PBEsol+DMFT run on Ti₅Se₂S₂ [C2/m] finished: largest long-lived d-shell local moment in the paramagnetic state = 0.235 μB, instantaneous d-shell moment (maximum over sites) = 1.641 μB, effective mass enhancement = 1.259
HSE06 run on Sc3Te4 [Cmmm], Cl substituting for Te (5-fold site), 1 in 16 (remark: doubtful: it includes the strain energy of another functional's geometry) finished: energy of substitution = 0.3 eV
SevenNet-0 (machine-learned potential) run on CuPt₂Co₂ [Imm2] (remark: without LO-TO splitting) finished: highest-frequency Γ mode without LO–TO splitting = 238 cm^-1
PBEsol run on Ir₂PrGe₂ [P4/nmm] finished: magnetic moment per atom = 0.4 μB/atom
SevenNet-l3i5 (machine-learned potential) run on Zn₂Sc [P6₃/mmc], neutral vacant zinc site (Va_Zn) (12-fold site), supercell size: 36 atoms, chemical potential limit: Zn-rich finished: E_f = 1.1 eV
MACE-MPA-0+D3(BJ) (machine-learned potential) run on CsCN₄O₂ [P1̄] finished: formation energy from the elements = -0.4 eV/atom
SOGGA run on Ga₆P₅As [P31m] (remark: doubtful: it includes the strain energy of another functional's geometry) finished: formation energy from the elements = -0.3 eV/atom
r2SCAN run on PtZr₆Sb₂ [P31m], gallium substitutional on antimony (Ga_Sb), 1 out of 12 finished: energy of substitution = 0.9 eV
PBEsol run on Sn₅In₄ [I4/mmm], lead substitutional on tin (Pb_Sn) (next to 8 In and 4 Sn), 1 out of 15 finished: energy of substitution = 0.0 eV
r2SCAN run on YAG (yttrium aluminium garnet) [Ia3̄d] finished: formation energy from the elements = -3.6 eV/atom; vs measured: formation enthalpy -7177 kJ/mol (298 K, calorimetry)
HSE06 run on SrInB2O6 [R-3], neutral O interstitial, 40-atom cell, from the pure elements (remark: doubtful: it includes the strain energy of another functional's geometry) finished: E_f = 1.2 eV
HSE06 run on Mg3ZnO4 [C2/c], In substituting for Mg (site 2 of 2), 1 in 12 finished: calculated widest DOS gap near the Fermi level E_F = 3.897 eV, calculated highest occupied to lowest unoccupied eigenvalue gap = 0.000 eV
r2SCAN+D3(BJ) run on Ti2Pd9Ge [P4/mmm] finished: DOS within ~0.4 eV of E_F = 0.302 states/eV per atom
r2SCANh run on ordered Cd₀.₄Hg₀.₆Te [Cm], neutral cadmium on the mercury site (Cd_Hg) (site 2 of 2), calculated in a cell of 30 atoms finished: calculated widest DOS gap near the Fermi level E_F = 0.619 eV, calculated highest occupied to lowest unoccupied eigenvalue gap = 0.619 eV
PET-OMat-S (machine-learned potential) run on Ir₈Nb [I4/mmm], neutral vacant iridium site (Va_Ir) (next to 11 Ir and 1 Nb), supercell size: 27 atoms, chemical potential limit: Nb-rich finished: E_f = 2.0 eV
PBEsol run on CuGdO₃ [Pnma], (100) face, 12.5 Å thick film finished: magnetic moment per atom = 1.4 μB/atom